Simulation summary

PBE gives NbV (Pm3̄m, #221) a mean density of states in a window of roughly ±0.2 eV centred on E_F of 1.855 states/eV per atom, an average v_F of 4.051 10⁵ m/s, a polycrystalline shear modulus in the Voigt-Reuss-Hill approximation of 24.61 GPa, a Young's modulus (Voigt–Reuss–Hill average) of 70.52 GPa, a single-crystal elastic constant C11 of 251.6 GPa and a single-crystal elastic constant C12 of 137.2 GPa. Experimentally, NbV (alloy, Im-3m) has a shear modulus of 39.7 GPa (Hill average of constants from in-situ neutron diffraction) and a Young's modulus of 109.7 GPa (Hill average of constants from in-situ neutron diffraction). PBE predicts that B2 CoAl has a mean density of states in a window of roughly ±0.2 eV centred on E_F of 0.413 states/eV per atom and an average v_F of 2.909 10⁵ m/s. rSCAN gives Hg2Ca2AsSb (P4mm) a mean density of states in a window of roughly ±0.2 eV centred on E_F of 0.158 states/eV per atom. PBEsol predicts that Ni₄GeSi₃ (R3, #146) (under biaxial strain of +1% in the (0001) plane, other dimensions fixed) has a mean density of states in a window of roughly ±0.2 eV centred on E_F of 0.366 states/eV per atom. TPSS gives C16 Zr₂Ni (I4/mcm, #140) (-0.8% (001) biaxial strain) a mean density of states in a window of roughly ±0.2 eV centred on E_F of 1.048 states/eV per atom. PBE+D3(BJ) predicts that In₂AlAsSb₂ (P3m1, #156) has a mean density of states in a window of roughly ±0.2 eV centred on E_F of 0.044 states/eV per atom. LAK gives BaFe2PAs (I4mm) (+1.2% uniaxial strain along [110]) a mean density of states in a window of roughly ±0.2 eV centred on E_F of 0.556 states/eV per atom. r2SCAN gives ZrTiSi₄ (Amm2, #38) a mean density of states in a window of roughly ±0.2 eV centred on E_F of 0.208 states/eV per atom. PW91 gives Ag₄CuNiIn₂ (Pmm2, #25) a mean density of states in a window of roughly ±0.2 eV centred on E_F of 0.399 states/eV per atom. PBEsol predicts that cubic TiC (uniaxial strain ε = -1% along [001]) has a mean density of states in a window of roughly ±0.2 eV centred on E_F of 0.149 states/eV per atom, a strain-induced change in total energy of 1.968 meV/atom and a tension-positive uniaxial stress of -5.384 GPa. LAK gives BiRuO₃ (P4mm, #99) a mean density of states in a window of roughly ±0.2 eV centred on E_F of 0.443 states/eV per atom. AM05 predicts that ScMn₂Sb₂ (P3̄m1, #164) has a mean density of states in a window of roughly ±0.2 eV centred on E_F of 0.804 states/eV per atom and a largest atomic spin magnetic moment of 3.361 μ_B. PBEsol+D3 gives CuGaBSe4 (I-4) a mean density of states in a window of roughly ±0.2 eV centred on E_F of 0.441 states/eV per atom. PW91 predicts that In₂Al₅ (C2/m, #12) has a mean density of states in a window of roughly ±0.2 eV centred on E_F of 0.396 states/eV per atom. PBE gives LaIn₃ (Pm3̄m, #221) a mean density of states in a window of roughly ±0.2 eV centred on E_F of 0.526 states/eV per atom. PBE predicts that Li2AgTl (Fm-3m) (on the lattice of Li2AgSn) has a mean density of states in a window of roughly ±0.2 eV centred on E_F of 0.309 states/eV per atom, an average v_F of 10.81 10⁵ m/s, a polycrystalline shear modulus in the Voigt-Reuss-Hill approximation of 19.04 GPa, a Young's modulus (Voigt–Reuss–Hill average) of 49.46 GPa, a single-crystal elastic constant C11 of 51.99 GPa and a single-crystal elastic constant C12 of 35.48 GPa. PBE gives SnTe (Fm-3m) (on the lattice of GeTe) (remark: doubtful) a mean density of states in a window of roughly ±0.2 eV centred on E_F of 0.110 states/eV per atom. LDA predicts that RePBr (P6̄m2, #187) has a mean density of states in a window of roughly ±0.2 eV centred on E_F of 0.905 states/eV per atom. AM05 gives Ga3PSb2 (I4/mmm) a mean density of states in a window of roughly ±0.2 eV centred on E_F of 0.479 states/eV per atom. PBEsol gives ZnPb₃ (Fm3̄m, #225) a mean density of states in a window of roughly ±0.2 eV centred on E_F of 0.485 states/eV per atom and an average v_F of 10.08 10⁵ m/s. r2SCAN predicts that SiC (P3m1, #156) has a mean density of states in a window of roughly ±0.2 eV centred on E_F of 0.158 states/eV per atom. PBEsol predicts that RuAs (Pnma, #62) has a mean density of states in a window of roughly ±0.2 eV centred on E_F of 0.654 states/eV per atom. LDA predicts that GeBiGaS4 (I-4m2) (remark: doubtful) has a mean density of states in a window of roughly ±0.2 eV centred on E_F of 0.116 states/eV per atom. SCAN predicts that Cu2AuSb (F-43m) has a mean density of states in a window of roughly ±0.2 eV centred on E_F of 0.417 states/eV per atom and an average v_F of 5.308 10⁵ m/s.